## ScPO$_4$(100) in I-4, 8.6 Å film
r²SCAN results
ionization potential (IP): 7.01 eV

## beta-Ge$_3$N$_4$(0001), 7.7 Å film
DFT-LDA results
ionization potential (IP): 6.19 eV

## Bi2Sb2S3Te3 in Cm, sheet, 2 layers
PBE+D3(BJ) results
ionization potential (IP): 5.07 eV

## rock-salt LiBr in Fm-3m, (001) surface, 10.8 Å film
SCAN results
ionization potential (IP): 6.94 eV

## MoWSe$_4$ in C2/m, freestanding sheet, 2 layers
DFT-LDA results
ionization potential (IP): 5.34 eV

## HfGeO4 in Cmmm, (100) surface, 9.7 Å film
HSE06@PBE results
ionization potential (IP): 8.92 eV

## ferroelectric TaLiO$_3$(11-20), 5.1 Å film
rVV10 results
ionization potential (IP): 6.46 eV

## AlInCdO$_4$(11-20) in R3m, 6.6 Å film
PBE+D3 results
ionization potential (IP): 6.02 eV

## KNO3 phase IV in Pnma, (010) surface, 7.9 Å film
PBEsol+D3 results
ionization potential (IP): 5.81 eV

## Zn3SSe2 in P63mc, (10-10) surface, 10.3 Å film
HSEsol results
ionization potential (IP): 6.39 eV

## SnGeS2Se2 in Pm, sheet, 1 layer
r2SCAN+rVV10 results
remark: doubtful
ionization potential (IP): 6.09 eV

## CuLiBr$_2$(100) in Pmn2$_1$, 6.0 Å film
GGA-PBEsol results
ionization potential (IP): 5.30 eV

## BiSbTe$_3$, neutral missing Te atom (next to 1 Bi and 2 Sb) in a sheet, 20-atom cell
PW91 results
remark: doubtful
ionization potential (IP): 4.66 eV

## BiSbSe$_3$ in R3m, freestanding sheet, 2 layers
DFT-LDA results
ionization potential (IP): 5.68 eV

## Sb$_2$Se$_3$ in Pnma, freestanding sheet, 3 layers
DFT-LDA results
ionization potential (IP): 5.12 eV
experiment: Sb2Se3 (orthorhombic, Pbnm setting, Pnma): ionisation energy = 5.13 eV ((100) face, XPS valence band edge and secondary electron cut-off)

## theta-Al$_2$O$_3$(100), 5.8 Å film
DFT-LDA results
ionization potential (IP): 7.22 eV

## ZnH2O2, neutral O vacancy in a sheet, 35-atom cell
r²SCAN results
remark: doubtful
ionization potential (IP): 3.93 eV

## Janus SnSSe, freestanding sheet, 2 layers
RPBE+D3 results
remark: doubtful
ionization potential (IP): 5.76 eV

## Zn$_2$SeTe(11-20) in R3m, 8.3 Å film
HSE06@PBE results
ionization potential (IP): 5.94 eV

## ZnGaInO$_4$(11-20) in R3m, 6.6 Å film
GGA-PBEsol results
ionization potential (IP): 6.38 eV

## SrCl$_2$, thin (010)-oriented layer, about 13 Å thick
GGA-PBE results
ionization potential (IP): 7.71 eV

## MgSiO$_3$(100) in C2/m, 15.5 Å film
DFT-LDA results
ionization potential (IP): 6.78 eV

## rock salt LiCl(110) in Fm-3m, 8.9 Å film
LAK results
ionization potential (IP): 7.07 eV

## Zn$_2$SSe(11-20) in R3m, 5.9 Å film
HSE06@PBE results
ionization potential (IP): 6.60 eV

## lonsdaleite (C), (10-10) surface plane, 10.8 Å film, hydrogen-capped
r2SCAN+D4 results
ionization potential (IP): 2.97 eV

## Al$_2$GaSb$_2$As(100) in Imm2, 10.7 Å film
r2SCAN+D3(BJ) results
ionization potential (IP): 5.15 eV

## In$_5$As$_4$Sb(100) in I-4m2, 8.8 Å film
PBE+D3 results
ionization potential (IP): 4.64 eV

## GaS, freestanding sheet
GGA-PBE results
ionization potential (IP): 6.28 eV

## β-Ga$_2$O$_3$(100) in C2/m, 17.9 Å film
PW91 results
ionization potential (IP): 7.10 eV

## NbGaO$_4$(100) in C2/m, 17.9 Å film
DFT-LDA results
ionization potential (IP): 7.93 eV

## NbTaLi$_2$O$_6$(11-20) in R-3, 7.7 Å film
r2SCAN+D3(BJ)-ATM results
ionization potential (IP): 7.21 eV

## α-PbF2 in Pnma, (001) surface, 11.5 Å film
GGA-PBE results
ionization potential (IP): 6.55 eV